Calculated properties

We ran AFQMC on CaF2 (space group Pnnm, No. 58) and found that its cohesive energy is 5.329 eV/atom. Experiment gives CaF2 (Fm-3m) a cohesive energy of 370.6 kcal/mol, or 5.357 eV per atom. When Ti6O (space group P-31m) (+2% biaxial strain in the (11-20) plane) is calculated with SevenNet-l3i5 (machine-learned potential), the volume is 15.6 Å³/atom. Experimentally, unstrained Ti6O (P-31m) has a volume of 15.43 Å³/atom (diffraction).